PbRuO3Te (Amm2) by DFT-PBE (remark: doubtful: it includes the strain energy of another functional's geometry) -> E$_{form}$ -0.55 eV atom⁻¹
Ge$_{3}$Sn$_{3}$N$_{8}$ (#146) by PET-OMAD-S (machine-learned potential) -> E$_{form}$ 0.09 eV atom⁻¹
Al$_{7}$InP$_{5}$As$_{3}$ (#8) by vdW-DF-C09 -> E$_{form}$ -0.50 eV atom⁻¹
SnSi$_{4}$C$_{5}$ (#160) by DFT (LDA) (remark: doubtful: it includes the strain energy of another functional's geometry) -> E$_{form}$ 0.07 eV atom⁻¹
Ga$_{2}$FeNiSm (#119) by DFT-PBEsol (remark: not the ground state) -> E$_{form}$ -0.33 eV atom⁻¹
Al$_{3}$RhNi$_{2}$ (#123) by DFT-PBEsol -> E$_{form}$ -0.79 eV atom⁻¹
ScInN$_{2}$ (#156) by PET-MAD-S 1.6 (machine-learned potential) -> E$_{form}$ -1.02 eV atom⁻¹
KYOS (Pmm2) by DFT-PBEsol -> E$_{form}$ -2.10 eV atom⁻¹
Ni$_{3}$SSe$_{2}$ (#156) by SevenNet-l3i5 (machine-learned potential) -> E$_{form}$ -0.28 eV atom⁻¹
InAlN2 (R-3m) by DFT (LDA) (remark: doubtful: it includes the strain energy of another functional's geometry) -> E$_{form}$ -0.87 eV atom⁻¹
Ti3Mo3Si5 (Cm) by PET-OMat-S (machine-learned potential) (remark: doubtful: it relaxed to a cell whose proportions differ from the given one's by over 8%) -> E$_{form}$ -0.15 eV atom⁻¹
Sn2GeSe3 (P-3m1) by DFT-PBEsol -> E$_{form}$ -0.41 eV atom⁻¹
Pb3GeSn2 (P3m1) by DFT-PBE -> E$_{form}$ 0.17 eV atom⁻¹
CsZnCl3 (R-3m) by PW91 (remark: doubtful: it includes the strain energy of another functional's geometry) -> E$_{form}$ -1.54 eV atom⁻¹
Al$_{2}$BaTe$_{4}$ (#97) by SCAN -> E$_{form}$ -1.01 eV atom⁻¹
Sn2GeSi (P-4m2) by PBE+D3 -> E$_{form}$ 0.10 eV atom⁻¹
Al$_{2}$CoCu (#139) by PET-OMat-S (machine-learned potential) -> E$_{form}$ -0.39 eV atom⁻¹
Mn$_{2}$BaAs$_{2}$O$_{8}$ (#148) by PBE+U -> E$_{form}$ -2.21 eV atom⁻¹
cubic TiPbO$_{3}$, initial space group: Pm-3m by MS2 -> E$_{form}$ -2.48 eV atom⁻¹; vs experiment: TiPbO3 (P4mm): formation enthalpy -1194 kJ/mol, or -2.476 eV/atom (298 K, Kubaschewski's thermochemical tables)
ZnCuMg$_{2}$O$_{4}$ (#99) by MACE-MPA-0 (machine-learned potential) -> E$_{form}$ -1.90 eV atom⁻¹
SnPbLa$_{2}$Se$_{6}$ (#87) by MACE-MPA-0 (machine-learned potential) -> E$_{form}$ -0.94 eV atom⁻¹
Mg$_{3}$Cd$_{3}$SSe$_{5}$ (#156) by DFT-PBE -> E$_{form}$ -0.95 eV atom⁻¹
GaInNSb (#156) by DFT-PBE -> E$_{form}$ 0.05 eV atom⁻¹
NbTaLa$_{2}$O$_{8}$ (#3) by LAK (remark: doubtful: it includes the strain energy of another functional's geometry) -> E$_{form}$ -3.55 eV atom⁻¹
CuNa$_{2}$CsTe$_{2}$ (#99) by DFT (LDA) -> E$_{form}$ -0.38 eV atom⁻¹
AlGa$_{3}$In$_{2}$P$_{6}$ (#8) by DFT-r2SCAN (remark: doubtful: it includes the strain energy of another functional's geometry) -> E$_{form}$ -0.48 eV atom⁻¹
Al$_{5}$P$_{4}$As (#82) by DFT-PBEsol -> E$_{form}$ -0.54 eV atom⁻¹
Sn$_{2}$Os$_{3}$La (#191) by DFT-PBE -> E$_{form}$ 0.19 eV atom⁻¹
NaI (#225) by DFT-PBEsol (remark: doubtful: the reference from which the result counts may be unsound) -> E$_{form}$ -1.44 eV atom⁻¹; vs experiment: formation enthalpy -288 kJ/mol (298 K)
Ni$_{2}$EuGeSb (#129) by PBE+U -> E$_{form}$ -0.48 eV atom⁻¹
MnCa$_{2}$Ge$_{2}$O$_{8}$ (#100) by PBE+U -> E$_{form}$ -2.35 eV atom⁻¹
NbCaO$_{2}$S (#123) by DFT-PBE (remark: doubtful: it includes the strain energy of another functional's geometry) -> E$_{form}$ -2.21 eV atom⁻¹